Simulation summary

## orthorhombic Co3Ni3Ru2 (space group Pmmm)
PET-OMat-S (machine-learned potential) results
lowest ω_opt(Γ) (< 0 if imaginary): 129.2 cm-1

## rhombohedral InPF6 (space group R-3)
mBEEF results
me*: 0.77 m_e

## cubic TaCo4Cu (space group F-43m), biaxial ε∥ = +3%, (001) plane
DFT-r2SCAN results
remark: doubtful
net magnetization: 0.90 μ_B/atom

## monoclinic CuNbO3 (space group C2/m)
DD-r2SCANH results
calculated energy band gap: 2.55 eV
expt.: band gap 2.0 eV (approximate value)

## Mn2CoPd3 (space group Cmmm), on the lattice of Mn2CoNi3
optB88-vdW results
density of states N(E) averaged over approximately EF ± 0.2 eV: 1.330 states/eV per atom
spin polarization ratio near the Fermi energy: 27.50 %
largest atomic spin magnetic moment: 2.509 μ_B

## rhombohedral Ba4Se3 (space group R-3m)
rev-vdW-DF2 results
mean atomic volume: 42.1 Å3/atom

## Ba2CoOsO6 (space group I4/mmm)
DFT-r2SCAN results
remark: not the ground state; doubtful
mean atomic volume: 13.0 Å3/atom

## cubic Zr3Pd (space group Pm-3n)
DFT-PBEsol results
lowest ω_opt(Γ) (< 0 if imaginary): 97.17 cm-1

## MgMnRu2 (space group R-3m)
PET-OMat-S (machine-learned potential) results
K0: 181 GPa

## rhombohedral AgYS2 (space group R3m)
DFT-HSE06 results
D_calc: 4.558 g/cm3
mean nearest-neighbour (NN) spacing: 2.582 Å
cell parameter a: 3.970 Å
unit cell dimension c: 20.89 Å
⟨dNN⟩ (Y site, 6-fold coordination): 2.745 Å

## rhombohedral Pd3Tl2SeS (space group R3m)
DFT-PBEsol results
calculated energy band gap: 0.00 eV

## Hf3TiCu6 (space group Amm2), on the lattice of Hf3TiPt6
DFT-PBEsol results
net magnetization: 0.09 μ_B/atom

## rock-salt AlSb (space group Fm-3m)
PET-OMat-S (machine-learned potential) results
formation enthalpy: 0.08 eV per atom
expt.: AlSb (zincblende, F-43m): formation enthalpy -50.4 kJ/mol (298.15 K)

## Hg2Ge2SeS (space group Fmm2)
DFT-PBEsol results
formation enthalpy: -0.12 eV per atom

## cubic BaPbHf2O6 (space group Fm-3m)
DFT (LDA) results
me*: 0.35 m_e

## In5Ga3P8 (space group C2/m)
MACE-MPA-0 (machine-learned potential) results
mean atomic volume: 19.4 Å3/atom

## stannite Cu2CdSnSe4 (space group I-42m), -2% uniaxial strain parallel to [100]
DFT-PBEsol results
mean atomic volume: 24.0 Å3/atom
expt.: unstrained Cu2CdSnSe4 (I-42m): volume 24.26 Å³/atom (diffraction)

## rhombohedral RbSmO2 (space group R-3m), +1.5% axial strain along [0001] at fixed cross-section
DFT-r2SCAN results
density of states N(E) averaged over approximately EF ± 0.2 eV: 1.323 states/eV per atom
mean Fermi speed: 0.241 10⁵ m/s
spin polarization ratio near the Fermi energy: 100 %
largest atomic spin magnetic moment: 4.882 μ_B

## triclinic Ru9O10 (space group P-1)
DFT-r2SCAN results
calculated energy band gap: 0.00 eV

## tetragonal V2RhNi (space group P4/mmm)
DFT-PBEsol results
Debye temperature ΘD from the average sound velocity: 452.5 K

## C10H10F6IN2P (space group C2/m)
r2SCAN+D3(BJ) results
cell parameter a: 13.63 Å
lattice constant b: 6.578 Å
unit cell dimension c: 8.161 Å
D_calc: 2.026 g/cm3
mean nearest-neighbour (NN) spacing: 1.263 Å
conventional unit cell angle β: 105.6 deg
expt.: a = 13.683, b = 6.749, c = 8.405 Å (single crystal, 170 K, single-crystal X-ray diffraction, on the paper's own axes)

## Al7N2P5 (space group I-4m2), on the lattice of Ga7N2P5
DFT-HSE06 results
remark: doubtful
extinction coefficient k at 589 nm: 0.065

## post-perovskite Fe2O3 (space group Cmcm), -1.2% biaxial strain in the (010) plane
PET-OMat-S (machine-learned potential) results
strain energy Es: 3.139 meV atom⁻¹
average of the two in-plane principal stresses (tension taken as positive): -4.360 GPa

## hexagonal AuCuIn2 (space group P-6m2)
HISS results
remark: doubtful
mean Fermi speed: 11.95 10⁵ m/s